Computed values

formula & symmetry & case & functional & volume [Å³/atom] & observed \\
\hline
Be$_{3}$Zn$_{3}$Se$_{4}$Te$_{2}$ & P3m1, No. 156 & - & GGA-PBEsol & 21.5 & - \\
Pd$_{5}$PbGe & P4/mmm, No. 123 & - & MACE-MPA-0 (machine-learned potential) & 17.1 & - \\
SrB$_{2}$S$_{4}$ & R$\bar{3}$, No. 148 & +1% (0001) biaxial strain & MACE-MPA-0 (machine-learned potential) & 23.7 & unstrained SrB2S4 (R-3): volume = 21.93 Å³/atom (diffraction) \\
PbZrSe$_{3}$ & Pnma, No. 62 & - & GGA-PBEsol & 26.3 & - \\
Ta$_{4}$SnC$_{2}$S & P$\bar{6}$m2, No. 187 & - & PET-MAD-S 1.6 (machine-learned potential) & 14.7 & - \\
MnAu2Sn & Fm-3m & - & MACE-MPA-0 (machine-learned potential) & 18.9 & - \\
Ga$_{2}$BPAs$_{2}$ & Imm2, No. 44 & +1% (001) biaxial strain & DFT-LDA & 18.5 & - \\
Ti$_{4}$Mn$_{3}$Fe & P4/mmm, No. 123 & - & GGA-PBEsol & 12.6 & - \\
Co$_{2}$Pt$_{3}$Ni$_{2}$ & I4mm, No. 107 & +2.4% axial strain in the [110] direction & SevenNet-0 (machine-learned potential) & 13.1 & - \\
Sr$_{2}$Ca$_{2}$SbBiSe & I4mm, No. 107 & - & r²SCAN & 35.5 & - \\
KLiMnCl6 & P312 & - & MACE-MPA-0 (machine-learned potential) & 28.2 & - \\
La2Rh4PtBi3 & P-4m2 & - & MACE-MPA-0 (machine-learned potential) & 22.5 & - \\
ZrNi2Si2 & I4/mmm & -2% biaxial strain in the (100) plane & HSE & 13.2 & unstrained ZrNi2Si2 (I4/mmm): volume = 13.61 Å³/atom (diffraction) \\
NiCu$_{10}$Al$_{3}$ & P3m1, No. 156 & P = 8 GPa & GGA-PBEsol & 11.5 & - \\
ZnInGaSe$_{3}$Te & P1, No. 1 & +1.2% axial strain in the [100] direction & PET-OMAD-S (machine-learned potential) & 27.0 & - \\
Ti$_{3}$TaC$_{3}$ & Cmcm, No. 63 & - & HSE & 11.5 & - \\